Crystal & Symmetry & Case & Theory & Theoretical minimum vertical band gap [eV] & lab value \\
\hline
Ge7STe6 & R-3m & - & HSE06 & 0.440 & - \\
rhombohedral Ba2BiO6Ta & - & under 9 GPa pressure & GGA-PBEsol & 2.270 & Ba2BiO6Ta (R-3): band gap 3.2 eV (film, 40 nm, optical absorption) \\
Cd2PbSe4Zn & Cm & - & rSCAN & 1.443 & - \\
C2N2SeTe2 & Pnma & under 1 GPa pressure & rVV10 & 0.929 & - \\